compound	space group	functional	remark	result	observed
3C-SiC	-	PBE+D3	-	elastic stiffness coefficient c33 393 GPa; elastic stiffness coefficient c44 248 GPa; elastic stiffness coefficient c66 248 GPa	C44 = 256 GPa (zinc blende (3C, beta), quoted earlier experiment)
B2 ZrCo	Pm-3m	AM05	-	atomic volume 15 A^3/atom	volume = 16.29 Å³/atom (diffraction)
Ce-Ni-Al compound CeNi2Al3	P6/mmm	PBE+D3	-	m_spin(Ce) 0.00 μ_B	-
Ca2AlNbO6	P21/c	hybrid DFT (HSE06)	-	atomic volume 11 A^3/atom	-
D024 HfPd3	P63/mmc	rev-vdW-DF2	-	unit cell dimension a 5.624 Å; c-axis lattice parameter 9.227 Å	a = 5.606, c = 9.211 Å (TiNi3 type)
Cr2GaC (chromium gallium carbide)	P63/mmc	revPBE	-	atomic volume 11 A^3/atom	-
ferroelectric LiNbO3	-	HSEsol	of the electrons alone, at long wavelengths	n 2.15; linear birefringence 0.0511	refractive index = 2.2 (at 1060 nm, 298 K), size of the birefringence = 0.09 (single crystal, at 589 nm)
AlAs (aluminum arsenide)	-	r2SCAN0	-	calculated minimum vertical gap between the valence and conduction bands 3.96 eV	smallest direct gap = 2.95 eV (zincblende, 300 K)